{"compound": "BiSrSbO6", "space_group": "No. 149", "method": "SevenNet-l3i5 (machine-learned potential)", "mean atomic volume [A^3/atom]": 16.0}
{"compound": "SnGe4STe4", "space_group": "R3m", "method": "PET-MAD-S 1.6 (machine-learned potential)", "mean atomic volume [A^3/atom]": 27.6}
{"compound": "aluminum monoselenide", "space_group": "No. 12", "method": "rVV10", "mean atomic volume [A^3/atom]": 26.5}
{"compound": "SnPbS2", "space_group": "No. 11", "method": "rev-vdW-DF2", "mean atomic volume [A^3/atom]": 25.6}
{"compound": "Sn2PbBaO6", "space_group": "No. 123", "method": "DFT-PBE", "mean atomic volume [A^3/atom]": 14.2}
{"compound": "titanium dioxide-II", "space_group": "No. 60", "method": "Buckingham (force field)", "mean atomic volume [A^3/atom]": 10.0, "experiment": "TiO2 (P42/mnm): volume = 10.41 Å³/atom (diffraction)"}
{"compound": "MoWSi4", "space_group": "No. 12", "method": "PET-OMAD-S (machine-learned potential)", "mean atomic volume [A^3/atom]": 13.3}
{"compound": "rock-salt GeS", "space_group": "Fm-3m", "method": "DFT-PBEsol", "mean atomic volume [A^3/atom]": 19.0, "experiment": "GeS (Pnma): volume = 20.54 Å³/atom (diffraction)"}
{"compound": "GaAl3N2P2", "space_group": "No. 156", "method": "DFT-PBEsol", "mean atomic volume [A^3/atom]": 15.2}
{"compound": "BSb", "space_group": "F-43m", "method": "r²SCAN+D3(BJ)", "mean atomic volume [A^3/atom]": 17.9}
{"compound": "GeCSi4", "space_group": "No. 2", "method": "DFT-r2SCAN", "mean atomic volume [A^3/atom]": 16.8}
{"compound": "MoTiSrBa2O8", "space_group": "No. 160", "method": "DFT-PBE", "mean atomic volume [A^3/atom]": 17.3}